DFT results

Within r²SCAN, monoclinic lead zirconium oxide PbZrO₄ (P2/c) is found to have a magnetic moment per atom of 0.00 μ_B/atom.

rhombohedral calcium iridium oxide Ca₄IrO₆ (R3̄c) was studied in r²SCAN (remark: the magnetic order is undecided), where its site magnetic moment (max.) equals 0.46 μB, its net magnetization equals 0.08 T, its magnitude of the spin polarisation P at the Fermi energy equals 100 % and its E(lowest non-FM order) − E(FM) equals 4 meV per magnetic atom. Measurements on it find an ordered moment of 0.42 μB (for Ir, 4 K, neutron powder diffraction).